Simulation summary

With DFT (PBEsol), we obtain for C2 N3 Zr5(100) surface in C2/m (7.3 Å thick film) a work function of 2.71 eV.
Calculations on rutile vanadium(IV) oxide(001) surface in P4$_2$/mnm (5.7 Å thick film) with DFT (r2SCAN) yield a work function of 5.22 eV. In the lab, VO2 (P21/c) shows a work function of 4.81 eV.
Calculations on ordered NbAs$_{0.5}$P$_{0.5}$(010) surface in Cm (5.1 Å thick film) with DFT (PBE) yield a work function of 4.44 eV.
Calculations on the (100) surface of Co3Ag in Pmmn (8.2 Å film) with DFT (PBEsol) yield a work function of 4.97 eV.
With r2SCAN+D3(BJ), we obtain for a nanosheet of tantalum(IV) sulfide in R$\bar{3}$m (1 layer thick) a work function of 5.09 eV. In experiments on TaS2 (P63/mmc), the work function is 5.6 eV.
Calculations on the (100) surface of GaAl in Aem2 (13.7 Å film) with DFT (PBEsol) yield a work function of 4.22 eV.
Calculations on alpha-niobium subcarbide(100) surface in Pnma (16.3 Å thick film) with DFT (PBEsol) yield a work function of 3.33 eV.
With DFT (PBEsol), we obtain for the (001) surface of η-AuSn4 in Ccce (6.7 Å film) a work function of 4.01 eV.
Calculations on a film, in (10$\bar{1}$0) orientation, of vanadium monophosphide (ca. 8 Å thick, outermost phosphorus exchanged for selenium) with DFT (PBE) (remark: doubtful) yield a work function of 4.12 eV.
Calculations on Sn2 W1(0001) surface in P6$_2$22 (10.0 Å thick film) with DFT (r2SCAN) yield a work function of 4.20 eV.
With DFT (PBE), we obtain for a film, in (101) orientation, of Fe1 Ni1 (ca. 8 Å thick, outermost iron exchanged for platinum) a work function of 5.24 eV.
With DFT (r2SCAN), we obtain for a nanosheet of S6 Sn1 Ta1 V1 in P312 (1 layer thick) (remark: doubtful) a work function of 5.87 eV.
With DFT (PBEsol), we obtain for Au1 Cu1 Sn2(010) surface in Imm2 (10.5 Å thick film) a work function of 4.56 eV.
With DFT (r2SCAN), we obtain for As1 Ni1 Si1(110) surface in F$\bar{4}$3m (5.9 Å thick film) a work function of 4.97 eV.
With DFT (PBE), we obtain for a nanosheet of Nb1 Sb1 Se4 (in-plane strain ε$_{xx}$ = ε$_{yy}$ = +3%) a work function of 5.44 eV.
With DFT (r2SCAN), we obtain for zirconium dodecaboride(001) surface in Fm$\bar{3}$m (3.7 Å thick film) a work function of 6.06 eV.